titanium silicide Ti2Si in P4/nmm, #129 / LDA / formation energy: -0.7 eV per atom
intermetallic TiNiPd2 in P4/mmm, #123, pressure: 9 GPa / optB86b-vdW / average DOS within approximately ±0.2 eV of the Fermi level: 0.496 states/eV per atom / average Fermi velocity: 2.139 10⁵ m/s
lanthanum aluminum indium oxide La2AlInO6 in R-3, #148 / r2SCAN+D4 (remark: doubtful: the cell and its end members may not have kept one structure) / energy of mixing ΔE_mix (reference states: LaAlO3 and LaInO3, both in space group R-3c): 25.09 meV/atom
Ga2Al5N7 in R3m / PET-OMat-S+D3(BJ) (machine-learned potential) / modulus of rigidity (Hill average): 120.6 GPa / modulus of elasticity (Hill average): 299.3 GPa / elastic constant C11: 387.3 GPa / elastic constant C12: 112.1 GPa / elastic constant C13: 77.68 GPa / elastic constant C33: 422.9 GPa
silver indium nickel antimonide AgIn2NiSb2 in F222, #22 / r2SCAN / lattice parameter a: 5.592 Å / unit cell dimension b: 9.345 Å / c lattice constant: 9.775 Å / mass per unit volume: 8.319 g cm⁻³ / mean nearest-neighbour distance: 2.865 Å / average distance between Sb and its 15 nearest neighbours: 3.313 Å
rock-salt scandium mononitride / LDA / cell volume per atom: 11 A^3/atom; vs experimental value: volume = 11.39 Å³/atom (diffraction)
titanium zirconium carbide TiZr5C3 in R3, #146, fixed TiTa5C3 cell / PBEsol / electrical resistivity at 300 K: 46 uOhm cm
Rh3Cu2In in P4/mmm / MS-PBEl / net spin moment: 0.2 μ_B/atom
copper scandium oxide CuSc2O in R3m, #160, under biaxial strain of -3% in the (0001) plane / LDA / computed bandgap: 0.0 eV
calcium bismuth oxide Ca4Bi2O in I4/mmm, #139, sheared by +4.5% between the [100] and [001] axes / r2SCAN / energy relative to the unstrained structure: 4.748 meV/atom / stress in shear: 1.274 GPa
RaSrMgMoO6 in F-43m / HSE06 / computed bandgap: 3.6 eV
hexagonal gallium(III) phosphide, +3% biaxial strain parallel to (11-20), zero out-of-plane strain / LDA / computed bandgap: 1.1 eV; vs experimental value: GaP (wurtzite, P63mc): band gap = 2.13 eV (nanostructure, 4 K)
Ge3Lu4O14Si in R-3m, #166 / HSE06+BSE / real part of the complex refractive index at 589 nm with excitonic effects: 1.996
K3LuBr6 in C2/m / RS-DDH / computed smallest valence-to-conduction band gap at the same k-point: 7.159 eV
AgCuIn2S2Se2 in P1, #1 / PBEsol / lowest zone-centre optic mode frequency (negative when imaginary): 44.22 cm^-1
SrLaCuIn in F-43m / vdW-DF / cell volume per atom: 31 A^3/atom